Formula & Space group & System & Theory & Remark & Result & measured \\
\hline
Ba₂IrRuIn₄ & Amm2, no. 38 & - & PBEsol & - & electronic DOS in a window of about ±0.2 eV centered on the Fermi energy 0.618 states/eV per atom & - \\
Cd₆LaSc & P4/mmm, no. 123 & +1.6% biaxial strain in the (001) plane, other dimensions held & PBEsol & - & electronic DOS in a window of about ±0.2 eV centered on the Fermi energy 0.414 states/eV per atom; E(ε) − E(0) 4.057 meV/atom; average in-plane normal stress (+ tensile, − compressive) 2.073 GPa & - \\
V₅CuFe₄ & P4/mmm, no. 123 & - & vdW-DF & - & electronic DOS in a window of about ±0.2 eV centered on the Fermi energy 1.088 states/eV per atom; spin polarization ratio near the Fermi energy 5.77 %; maximum local spin moment 0.612 Bohr magnetons & - \\
rutile-type tungsten dioxide & - & at 4.5 GPa & OFR2 & - & electronic DOS in a window of about ±0.2 eV centered on the Fermi energy 0.289 states/eV per atom & - \\
UCuAs₂ & P4/nmm, no. 129 & +1.5% biaxial strain in the (001) plane & r²SCAN & - & electronic DOS in a window of about ±0.2 eV centered on the Fermi energy 0.683 states/eV per atom; spin polarization ratio near the Fermi energy 79.18 %; E(ε) − E(0) 4.738 meV/atom; average in-plane normal stress (+ tensile, − compressive) 2.564 GPa & - \\
Zn₂GeVP₄ & I4̄, no. 82 & on the lattice of Zn2GeSiP4 & PBEsol & - & electronic DOS in a window of about ±0.2 eV centered on the Fermi energy 0.296 states/eV per atom; spin polarization ratio near the Fermi energy 72.04 %; maximum local spin moment 0.832 Bohr magnetons & - \\
Cr3Te4 & C2/m & - & BEEF-vdW & - & electronic DOS in a window of about ±0.2 eV centered on the Fermi energy 0.386 states/eV per atom; spin polarization ratio near the Fermi energy 53.36 %; maximum local spin moment 3.324 Bohr magnetons & ordered moment 2.68 μB (monoclinic, single crystal, for Cr, 3 K, field-dependent magnetization M(H)) \\
Hf₆InBi & Pm3̄, no. 200 & - & r²SCAN & - & electronic DOS in a window of about ±0.2 eV centered on the Fermi energy 1.111 states/eV per atom & - \\
MgCdCu₂O₄ & Cmmm, no. 65 & - & PBEsol & - & electronic DOS in a window of about ±0.2 eV centered on the Fermi energy 0.387 states/eV per atom & - \\
Pd₃Si₄ & R3̄m, no. 166 & - & PBEsol & - & electronic DOS in a window of about ±0.2 eV centered on the Fermi energy 0.327 states/eV per atom & - \\
Hf₃Zr₃CoSb₂ & P6̄2m, no. 189 & - & sX-LDA & - & electronic DOS in a window of about ±0.2 eV centered on the Fermi energy 0.467 states/eV per atom & - \\
Gd₂Co₂B₃C & P1, no. 1 & at 3 GPa & r²SCAN & - & electronic DOS in a window of about ±0.2 eV centered on the Fermi energy 0.417 states/eV per atom; spin polarization ratio near the Fermi energy 18.54 %; maximum local spin moment 7.023 Bohr magnetons & - \\
Y₂ZrC₃ & P3̄m1, no. 164 & - & AM05 & - & electronic DOS in a window of about ±0.2 eV centered on the Fermi energy 0.611 states/eV per atom & - \\
LaCeMn₂Al₆ & Fm3̄m, no. 225 & - & PBEsol+SOC & - & electronic DOS in a window of about ±0.2 eV centered on the Fermi energy 1.135 states/eV per atom; maximum local spin moment 0.578 Bohr magnetons; largest magnitude of the atomic orbital moment μL 0.763 Bohr magnetons & - \\
TaTi₃P₄ & C2, no. 5 & at 16 GPa & LDA & - & electronic DOS in a window of about ±0.2 eV centered on the Fermi energy 0.874 states/eV per atom & - \\
La2CoAuC & P4/mmm & - & optB88-vdW & doubtful: the average over energy may be far from the value at the Fermi level itself, and can even change the other way & electronic DOS in a window of about ±0.2 eV centered on the Fermi energy 0.585 states/eV per atom & - \\
BaAgZn₆ & P4/mmm, no. 123 & - & SOGGA & - & electronic DOS in a window of about ±0.2 eV centered on the Fermi energy 0.501 states/eV per atom & - \\
Ti₃VN₄ & Cmmm, no. 65 & -0.75% biaxial strain in the (001) plane & r²SCAN & - & electronic DOS in a window of about ±0.2 eV centered on the Fermi energy 0.467 states/eV per atom; E(ε) − E(0) 2.212 meV/atom; average in-plane normal stress (+ tensile, − compressive) -4.867 GPa & - \\
Al3S4 & P-43m & - & r²SCAN & - & electronic DOS in a window of about ±0.2 eV centered on the Fermi energy 0.326 states/eV per atom; energy difference ΔE with respect to the C2/m phase 14.33 meV/atom & - \\
TiTaSnS₆ & Cm, no. 8 & - & rev-vdW-DF2 & - & electronic DOS in a window of about ±0.2 eV centered on the Fermi energy 0.283 states/eV per atom & - \\
PdZn₇ & Fm3̄m, no. 225 & - & TPSS & - & electronic DOS in a window of about ±0.2 eV centered on the Fermi energy 0.244 states/eV per atom & - \\
Ni3Mn3Ga2 & Pmmm & - & r²SCAN & not the ground state & electronic DOS in a window of about ±0.2 eV centered on the Fermi energy 0.408 states/eV per atom; spin polarization ratio near the Fermi energy -17.46 %; maximum local spin moment 3.752 Bohr magnetons & - \\
Sr2RuCoO6 & C2/m & - & PBEsol+SOC & - & electronic DOS in a window of about ±0.2 eV centered on the Fermi energy 0.968 states/eV per atom & - \\
TiMo₂TaSi₄ & Pmm2, no. 25 & +2.4% biaxial strain in the (100) plane & LAK & - & electronic DOS in a window of about ±0.2 eV centered on the Fermi energy 0.419 states/eV per atom & - \\
VRh & P4/mmm, no. 123 & +2% uniaxial strain along [100] & LDA & - & electronic DOS in a window of about ±0.2 eV centered on the Fermi energy 1.083 states/eV per atom; ⟨vF⟩ 4.390 10⁵ m/s; E(ε) − E(0) 5.420 meV/atom; axial stress under uniaxial loading (tensile positive) 6.541 GPa & - \\
Fe₅CoNi & Cm, no. 8 & - & r²SCAN & - & electronic DOS in a window of about ±0.2 eV centered on the Fermi energy 0.626 states/eV per atom; spin polarization ratio near the Fermi energy -57.43 %; maximum local spin moment 2.893 Bohr magnetons & - \\
Zr2Co2Li & Immm & -3% uniaxial strain along [010] & LDA & doubtful: the average over energy may be far from the value at the Fermi level itself, and can even change the other way & electronic DOS in a window of about ±0.2 eV centered on the Fermi energy 0.786 states/eV per atom & - \\
Sr₂IrRhZn₄ & Amm2, no. 38 & on the lattice of Ca2IrRhZn4 & HSE06 & - & electronic DOS in a window of about ±0.2 eV centered on the Fermi energy 0.421 states/eV per atom & - \\
TaAg₈ & I4/mmm, no. 139 & at 8 GPa & r²SCAN & - & electronic DOS in a window of about ±0.2 eV centered on the Fermi energy 0.367 states/eV per atom & - \\
Ta3Sb & Pm-3n & - & PBEsol & doubtful: the average over energy may be far from the value at the Fermi level itself, and can even change the other way & electronic DOS in a window of about ±0.2 eV centered on the Fermi energy 0.365 states/eV per atom & - \\
Nb2MoCo & P4/mmm & - & TPSS & - & electronic DOS in a window of about ±0.2 eV centered on the Fermi energy 0.664 states/eV per atom; ⟨vF⟩ 3.503 10⁵ m/s; spin polarization ratio near the Fermi energy 42.29 %; maximum local spin moment 1.269 Bohr magnetons & - \\
MgTaAu₆ & P4/mmm, no. 123 & - & BLYP & - & electronic DOS in a window of about ±0.2 eV centered on the Fermi energy 0.711 states/eV per atom & - \\